{"compound": "wurtzite InN", "space_group": "P63mc", "method": "DFT (r2SCAN)", "remark": "doubtful: so small a gap may close between the k-points", "computed band-gap energy [eV]": 0.07, "lab value": "band gap = 0.7 eV (photoluminescence)"}
{"compound": "Ca2LaNaO12Ti4", "space_group": "No. 111", "system": "biaxially strained by +0.8% in the (100) plane", "method": "HSE06+D3(BJ)-ATM", "computed band-gap energy [eV]": 3.32}